* V2SeTe (space group P-6m2): PBEsol (remark: not the ground state) density 6.884 g/cm³, mean distance to the nearest neighbour 2.608 Å, lattice constant a 3.787 Å, lattice constant c 5.991 Å, mean distance from the Te site to its 6 nearest neighbours 2.745 Å
* spinel cadmium aluminum selenide: PBE density 4.861 g/cm³, mean distance to the nearest neighbour 2.603 Å, lattice constant a 10.96 Å, mean distance from the Cd site to its 4 nearest neighbours 2.639 Å [experiment: density 5.13 g/cm³ (spinel, high-pressure phase, made at 4.5 GPa and 400 C, X-ray density), a = 10.77 Å (spinel, phase made at 4.5 GPa and 400 C)]
* orthorhombic Sr2SnTiO6 (space group No. 25): PBE density 5.533 g/cm³, mean distance to the nearest neighbour 2.104 Å, lattice constant a 4.027 Å, lattice constant b 8.002 Å, lattice constant c 4.078 Å, mean distance from the Sr site to its 12 nearest neighbours 2.856 Å
* hexagonal InTaC2 (space group No. 186): PBEsol density 8.810 g/cm³, mean distance to the nearest neighbour 2.053 Å, lattice constant a 3.561 Å, lattice constant c 10.98 Å, mean distance from the Ta site to its 4 nearest neighbours 2.075 Å
* monoclinic MoSnS4 (space group No. 12): rev-vdW-DF2 density 4.586 g/cm³, mean distance to the nearest neighbour 2.447 Å, lattice constant a 12.64 Å, lattice constant b 3.456 Å, lattice constant c 6.513 Å, β of the conventional cell 119.2 °
* HfZr2VO8 (space group I-42m): PBEsol density 6.915 g/cm³, mean distance to the nearest neighbour 1.959 Å, lattice constant a 5.001 Å, lattice constant c 10.37 Å, mean distance from the V site to its 4 nearest neighbours 1.817 Å
* trigonal Al3N2As (space group No. 156): PBE density 3.656 g/cm³, mean distance to the nearest neighbour 1.997 Å, lattice constant a 3.321 Å, lattice constant c 8.745 Å, mean distance from the As site to its 4 nearest neighbours 2.386 Å
* triclinic tin(IV) oxide (space group No. 1): PBEsol density 3.100 g/cm³, mean distance to the nearest neighbour 1.948 Å, lattice constant a 5.747 Å, lattice constant b 8.262 Å, lattice constant c 8.281 Å, mean distance from the Sn site to its 4 nearest neighbours 1.953 Å [experiment: SnO2 (tetragonal, P42/mnm): density 6950 kg/m³ (293 K)]
* orthorhombic Zn2CdSe3 (space group No. 36): r²SCAN density 5.396 g/cm³, mean distance to the nearest neighbour 2.487 Å, lattice constant a 12.34 Å, lattice constant b 7.124 Å, lattice constant c 6.724 Å, mean distance from the Se site to its 4 nearest neighbours 2.523 Å
* rhombohedral aluminium monoxycarbide (space group No. 160): PBE density 2.924 g/cm³, mean distance to the nearest neighbour 1.924 Å, lattice constant a 3.247 Å, lattice constant c 15.29 Å, mean distance from the Al site to its 4 nearest neighbours 1.967 Å [experiment: Al2CO (wurtzite type, P63mc): density 3.09 g/cm³ (X-ray density, x-ray diffraction)]
* monoclinic In3BN4 (space group No. 6): PBE density 6.417 g/cm³, mean distance to the nearest neighbour 1.875 Å, lattice constant a 5.379 Å, lattice constant b 3.400 Å, lattice constant c 5.820 Å, β of the conventional cell 91.16 °
* rhombohedral ZrSn2N4 (space group No. 160): PBEsol density 6.841 g/cm³, mean distance to the nearest neighbour 2.112 Å, lattice constant a 6.421 Å, lattice constant c 15.69 Å, mean distance from the Sn site to its first shell of neighbours 2.182 Å
* α-molybdic oxide: rev-vdW-DF2 density 4.679 g/cm³, mean distance to the nearest neighbour 1.770 Å, lattice constant a 14.14 Å, lattice constant b 3.703 Å, lattice constant c 3.903 Å, shortest distance from Mo to another atom 1.684 Å [experiment: density 4.696 g/cm³ (299 K), a = 13.867, b = 3.695, c = 3.957 Å (orthorhombic alpha-MoO3, powder, the setting, XRD Rietveld refinement, on the paper's own axes)]
* fcc nickel: PBE density 8.948 g/cm³, mean distance to the nearest neighbour 2.488 Å, lattice constant a 3.519 Å, mean distance from the Ni site to its 12 nearest neighbours 2.488 Å [experiment: density 8.9 g/cm³ (cubic, 293 K), a = 3.52 Å]
* trigonal NbSnSSe3 (space group No. 156): rev-vdW-DF2 density 5.874 g/cm³, mean distance to the nearest neighbour 2.646 Å, lattice constant a 3.573 Å, lattice constant c 12.29 Å, mean distance from the Sn site to its 6 nearest neighbours 2.681 Å
* tetragonal Ti3W2Al11 (space group No. 99): PBEsol density 5.520 g/cm³, mean distance to the nearest neighbour 2.717 Å, lattice constant a 3.842 Å, lattice constant c 16.47 Å, mean distance from the W site to its 12 nearest neighbours 2.785 Å
* cubic Nb4Ge3C (space group No. 215): PBEsol density 5.996 g/cm³, mean distance to the nearest neighbour 2.215 Å, lattice constant a 5.502 Å, mean distance from the Nb site to its first shell of neighbours 2.031 Å
* orthorhombic RuPtGeSi (space group No. 31): r²SCAN density 11.12 g/cm³, mean distance to the nearest neighbour 2.447 Å, lattice constant a 3.251 Å, lattice constant b 5.662 Å, lattice constant c 6.440 Å, mean distance from the Ru site to its 10 nearest neighbours 2.699 Å
* monoclinic HfTi2VS8 (space group No. 3): PBE density 3.762 g/cm³, mean distance to the nearest neighbour 2.321 Å, lattice constant a 6.329 Å, lattice constant b 6.991 Å, lattice constant c 6.366 Å, β of the conventional cell 114.3 °
* orthorhombic Hg2ZnS2Se (space group No. 44): PBEsol density 6.938 g/cm³, mean distance to the nearest neighbour 2.417 Å, lattice constant a 4.095 Å, lattice constant b 12.22 Å, lattice constant c 5.833 Å, mean distance from the Hg site to its 4 nearest neighbours 2.574 Å
* rhombohedral ordered PtGe0.25Si0.75 (space group No. 160): PBEsol density 12.96 g/cm³, mean distance to the nearest neighbour 2.493 Å, lattice constant a 6.955 Å, lattice constant c 8.601 Å, mean distance from the Pt site to its 13 nearest neighbours 2.938 Å
* tetragonal Sr2ZrTiO6 (space group No. 123): PBEsol density 5.246 g/cm³, mean distance to the nearest neighbour 2.134 Å, lattice constant a 4.030 Å, lattice constant c 7.998 Å, mean distance from the Ti site to its 6 nearest neighbours 1.981 Å
* rock-salt NaF (space group Fm-3m): PBE density 2.699 g/cm³, mean distance to the nearest neighbour 2.346 Å, lattice constant a 4.693 Å, mean distance from the Na site to its 6 nearest neighbours 2.346 Å [experiment: density 2.804 g/cm³ (rock salt, X-ray density), a = 4.63 Å (NaCl type)]
* tetragonal hafnium germanate (space group No. 115): PBE density 7.984 g/cm³, mean distance to the nearest neighbour 1.958 Å, lattice constant a 3.460 Å, lattice constant c 5.475 Å, mean distance from the Ge site to its 4 nearest neighbours 1.931 Å